compound  symmetry  functional  G [GPa]  elastic modulus (E) [GPa]  lab value
ScPd5Se  P4/mmm  r²SCAN  48  129  -
MnV$_2$O$_5$  #63  r2SCAN+U  30  83  -
ZrTi$_2$O$_6$  #12  r²SCAN  74  194  -
W5Si3  I4/mcm  r²SCAN  136  352  -
NaSr$_2$Si$_3$O$_8$(OH)  #2  r²SCAN  40  102  -
hexagonal CrSi$_2$  -  r2SCAN+rVV10  179  422  shear modulus = 153.3 GPa (single crystal), Young's modulus = 354.6 GPa (single crystal)
Y$_2$Zn$_2$Ga$_3$  #63  r²SCAN  66  156  -
Y$_{20}$InSi$_{11}$  #38  r²SCAN  55  131  -
Zr$_4$InC$_2$  #63  r²SCAN  93  232  -
NiTi$_2$O$_5$  #63  r2SCAN+U  75  197  -
ZnAl2  P-3m1  r2SCAN+D4  32  86  -
chalcopyrite ZnSiSb$_2$  -  r²SCAN  35  87  -
Hf2Ta2C3  R-3m  r²SCAN  182  442  -
MnNi6As  Fm-3m  r²SCAN  86  224  -
Rh$_5$Ge$_3$  #55  r²SCAN  61  165  -
Ho$_6$HfTa$_5$N$_{12}$  #189  r²SCAN  179  437  -